Calculated properties

r²SCAN+rVV10 gives ZnSn3O4 (P4mm) (at 1.5 GPa) a lattice parameter a of 3.801 Å, a c-axis lattice parameter of 8.987 Å, a D_calc of 6.210 g/cm³, a mean nearest-neighbor separation of 2.121 Å, a shortest Sn–neighbor distance in the first coordination shell of 2.190 Å and a longest Sn–X distance (X = first-shell neighbor) of 2.236 Å.

PBEsol predicts that FeAlO3 (R32) (at 4 GPa) has a lattice parameter a of 4.857 Å, a c-axis lattice parameter of 13.22 Å, a D_calc of 4.826 g/cm³, a mean nearest-neighbor separation of 1.873 Å, a shortest O–neighbor distance in the first coordination shell of 1.844 Å and a longest O–X distance (X = first-shell neighbor) of 1.989 Å.

PBE+D3(BJ) gives TaSn2Se6 (No. 164) (biaxially strained by +1% in the (0001) plane) a lattice parameter a of 3.746 Å, a c-axis lattice parameter of 18.07 Å, a D_calc of 6.744 g/cm³, a mean nearest-neighbor separation of 2.688 Å, a shortest Se–neighbor distance in the first coordination shell of 2.653 Å and a longest Se–X distance (X = first-shell neighbor) of 2.707 Å.

PBE predicts that Hf3SiO8 (C2/m) (+2% biaxial strain in the (010) plane) has a lattice parameter a of 9.471 Å, a unit-cell parameter b of 6.160 Å, a c-axis lattice parameter of 4.839 Å, a D_calc of 8.136 g/cm³, a mean nearest-neighbor separation of 1.942 Å and a shortest O–neighbor distance in the first coordination shell of 1.830 Å.

PBEsol gives WMoN2 (No. 156) (under 2 GPa) a lattice parameter a of 2.828 Å, a c-axis lattice parameter of 11.39 Å, a D_calc of 12.96 g/cm³, a mean nearest-neighbor separation of 2.142 Å, a shortest W–neighbor distance in the first coordination shell of 2.117 Å and a longest W–X distance (X = first-shell neighbor) of 2.224 Å.

PBE gives MgCd5S3Se3 (No. 156) (biaxially strained by -0.5% in the (0001) plane) a lattice parameter a of 4.249 Å, a c-axis lattice parameter of 20.93 Å, a D_calc of 4.666 g/cm³, a mean nearest-neighbor separation of 2.570 Å, a shortest S–neighbor distance in the first coordination shell of 2.464 Å and a longest S–X distance (X = first-shell neighbor) of 2.586 Å.

r²SCAN gives aluminium niobate (No. 60) (biaxially strained by +1.2% in the (001) plane) a lattice parameter a of 4.532 Å, a unit-cell parameter b of 11.43 Å, a c-axis lattice parameter of 4.710 Å, a D_calc of 5.004 g/cm³, a mean nearest-neighbor separation of 1.886 Å and a shortest Nb–neighbor distance in the first coordination shell of 1.916 Å.

PBE predicts that BiPb2TaO6 (No. 123) (under 12 GPa) has a lattice parameter a of 4.152 Å, a c-axis lattice parameter of 8.338 Å, a D_calc of 10.40 g/cm³, a mean nearest-neighbor separation of 2.200 Å and an average Bi-site bond length (6 nearest neighbors) of 2.133 Å.

r²SCAN gives SnSi7 (No. 8) (uniaxially strained by +1.5% along [100]) a lattice parameter a of 14.87 Å, a unit-cell parameter b of 3.918 Å, a c-axis lattice parameter of 6.815 Å, a D_calc of 2.991 g/cm³, a mean nearest-neighbor separation of 2.388 Å and a shortest Sn–neighbor distance in the first coordination shell of 2.513 Å.

PBE predicts that TbNi4B4 (No. 86) has a lattice parameter a of 7.081 Å and a c-axis lattice parameter of 3.779 Å.

PBE predicts that MnFe3Co2Ni2 (No. 69) (biaxially strained by +1% in the (001) plane) has a lattice parameter a of 6.226 Å, a unit-cell parameter b of 7.852 Å, a c-axis lattice parameter of 7.754 Å, a D_calc of 8.020 g/cm³, a mean nearest-neighbor separation of 2.486 Å and a shortest Ni–neighbor distance in the first coordination shell of 2.486 Å.

PBEsol gives Ga7AlP8 (No. 115) (biaxially strained by +1.2% in the (001) plane) a lattice parameter a of 3.896 Å, a c-axis lattice parameter of 21.52 Å, a D_calc of 3.878 g/cm³, a mean nearest-neighbor separation of 2.367 Å, a shortest Ga–neighbor distance in the first coordination shell of 2.366 Å and a longest Ga–X distance (X = first-shell neighbor) of 2.370 Å.

PBEsol predicts that TaV3O8 (No. 65) (biaxially strained by -1.6% in the (100) plane) has a lattice parameter a of 6.526 Å, a unit-cell parameter b of 6.418 Å, a c-axis lattice parameter of 5.707 Å, a D_calc of 6.416 g/cm³, a mean nearest-neighbor separation of 1.915 Å and a shortest Ta–neighbor distance in the first coordination shell of 1.965 Å.

PBEsol gives Pb4SSe2Te (No. 12) (uniaxially strained by -1% along [010]) a lattice parameter a of 14.48 Å, a unit-cell parameter b of 4.296 Å, a c-axis lattice parameter of 7.514 Å, a D_calc of 8.274 g/cm³, a mean nearest-neighbor separation of 3.028 Å and a shortest Se–neighbor distance in the first coordination shell of 3.044 Å.

PBEsol predicts that stannite Cu2CdSnTe4 (under 0.5 GPa) has a lattice parameter a of 6.181 Å, a c-axis lattice parameter of 12.24 Å, a D_calc of 6.170 g/cm³, a mean nearest-neighbor separation of 2.610 Å, a shortest Te–neighbor distance in the first coordination shell of 2.546 Å and a longest Te–X distance (X = first-shell neighbor) of 2.805 Å. In experiments on Cu2CdSnTe4 (stannite, I-42m) at ambient pressure, the density is 6.127 g/cm³ (300 K, X-ray). In experiments on Cu2CdSnTe4 (tetragonal, I-42m) at ambient pressure, a = 6.198, c = 12.256 Å.

r²SCAN predicts that LiBaLaTeO6 (No. 216) (under 16 GPa) has a lattice parameter a of 7.721 Å, a D_calc of 7.312 g/cm³, a mean nearest-neighbor separation of 2.067 Å, a shortest Ba–neighbor distance in the first coordination shell of 2.730 Å, a longest Ba–X distance (X = first-shell neighbor) of 2.730 Å and a dilatation ΔV/V of -10.09 %.

PBEsol predicts that rhombohedral KNbO3 (R3m) (-2% uniaxial strain along [11-20]) has a lattice parameter a of 5.671 Å, a c-axis lattice parameter of 6.977 Å, a D_calc of 4.687 g/cm³, a mean nearest-neighbor separation of 2.067 Å, a shortest Nb–neighbor distance in the first coordination shell of 1.867 Å and a longest Nb–X distance (X = first-shell neighbor) of 2.201 Å. In experiments on unstrained KNbO3 (rhombic, Amm2), the density is 4.64 g/cm³.

PBE gives K2GeAs2 (No. 72) a lattice parameter a of 7.093 Å, a unit-cell parameter b of 13.51 Å, a c-axis lattice parameter of 6.665 Å, a D_calc of 3.128 g/cm³ and a mean nearest-neighbor separation of 2.868 Å. In experiments on K2GeAs2 (Ibam), a = 7.028, b = 13.292, c = 6.548 Å (diffraction, on the paper's own axes).

PBEsol gives RuCoSi4 (No. 166) a lattice parameter a of 3.741 Å, a c-axis lattice parameter of 20.21 Å, a D_calc of 5.537 g/cm³, a mean nearest-neighbor separation of 2.302 Å, a shortest Si–neighbor distance in the first coordination shell of 2.250 Å and a longest Si–X distance (X = first-shell neighbor) of 2.729 Å.

PBEsol predicts that In3ScO6 (No. 146) (biaxially strained by -1.5% in the (0001) plane) has a lattice parameter a of 5.382 Å, a c-axis lattice parameter of 14.74 Å, a D_calc of 6.540 g/cm³, a mean nearest-neighbor separation of 2.090 Å, a shortest O–neighbor distance in the first coordination shell of 2.054 Å and a longest O–X distance (X = first-shell neighbor) of 2.262 Å.

PBEsol predicts that BaSrZrHfO6 (No. 47) (under 2.5 GPa) has a lattice parameter a of 4.122 Å, a unit-cell parameter b of 5.832 Å, a c-axis lattice parameter of 5.835 Å, a D_calc of 6.992 g/cm³, a mean nearest-neighbor separation of 2.226 Å and a shortest Sr–neighbor distance in the first coordination shell of 2.897 Å.

r²SCAN gives Nb3WMo3 (No. 160) (biaxially strained by +1% in the (0001) plane) a lattice parameter a of 3.108 Å, a c-axis lattice parameter of 43.51 Å, a D_calc of 10.27 g/cm³, a mean nearest-neighbor separation of 2.707 Å, a shortest Nb–neighbor distance in the first coordination shell of 2.717 Å and a longest Nb–X distance (X = first-shell neighbor) of 3.108 Å.

LDA predicts that Ge4SSeTe2 (No. 12) (under 3 GPa) has a lattice parameter a of 12.97 Å, a unit-cell parameter b of 3.944 Å, a c-axis lattice parameter of 6.832 Å, a D_calc of 6.340 g/cm³, a mean nearest-neighbor separation of 2.722 Å and a shortest Se–neighbor distance in the first coordination shell of 2.733 Å.

rev-vdW-DF2 predicts that GeAs2S2Te2 (R3m) has a lattice parameter a of 3.885 Å, a c-axis lattice parameter of 38.18 Å, a D_calc of 5.409 g/cm³ and a mean nearest-neighbor separation of 2.698 Å.

PBE predicts that LiInSeTe (No. 24) (biaxially strained by +0.75% in the (001) plane) has a lattice parameter a of 6.234 Å, a unit-cell parameter b of 6.426 Å, a c-axis lattice parameter of 12.19 Å, a D_calc of 4.464 g/cm³, a mean nearest-neighbor separation of 2.662 Å and a shortest Li–neighbor distance in the first coordination shell of 2.605 Å.

PBEsol gives La2Se2HI (No. 25) (biaxially strained by +1% in the (100) plane) a lattice parameter a of 3.990 Å, a unit-cell parameter b of 4.138 Å, a c-axis lattice parameter of 9.752 Å, a D_calc of 5.813 g/cm³, a mean nearest-neighbor separation of 2.688 Å and a shortest La–neighbor distance in the first coordination shell of 2.260 Å.

PBEsol predicts that CoPt2Ni (No. 65) (biaxially strained by -1% in the (010) plane) has a lattice parameter a of 5.292 Å, a unit-cell parameter b of 7.302 Å, a c-axis lattice parameter of 2.644 Å, a D_calc of 16.50 g/cm³, a mean nearest-neighbor separation of 2.614 Å and a shortest Pt–neighbor distance in the first coordination shell of 2.614 Å.

LDA predicts that Co3NiSi4 (No. 146) (uniaxially strained by +1.2% along [0001]) has a lattice parameter a of 6.158 Å, a c-axis lattice parameter of 7.694 Å, a D_calc of 6.857 g/cm³, a mean nearest-neighbor separation of 2.292 Å, a shortest Ni–neighbor distance in the first coordination shell of 2.309 Å and a longest Ni–X distance (X = first-shell neighbor) of 2.700 Å.

PBE+U gives Cs2Cr4O9 (P42/m) a lattice parameter a of 5.877 Å and a c-axis lattice parameter of 15.22 Å.

PBEsol gives Ba3BPO3 (No. 194) a lattice parameter a of 5.469 Å, a c-axis lattice parameter of 13.35 Å, a D_calc of 4.819 g/cm³, a mean nearest-neighbor separation of 2.129 Å, a shortest Ba–neighbor distance in the first coordination shell of 2.691 Å and a longest Ba–X distance (X = first-shell neighbor) of 2.741 Å. Experimentally, it has a = 5.502, c = 13.506 Å (diffraction).

PBEsol gives MgZn2Se3 (No. 71) a lattice parameter a of 3.769 Å, a unit-cell parameter b of 5.345 Å, a c-axis lattice parameter of 11.32 Å, a D_calc of 5.708 g/cm³ and a mean nearest-neighbor separation of 2.634 Å.

LDA gives GaInAsSb (R3m) (+4.5% uniaxial strain along [0001]) a lattice parameter a of 4.241 Å, a c-axis lattice parameter of 21.88 Å, a D_calc of 5.574 g/cm³, a mean nearest-neighbor separation of 2.558 Å, a shortest In–neighbor distance in the first coordination shell of 2.632 Å and a longest In–X distance (X = first-shell neighbor) of 2.877 Å.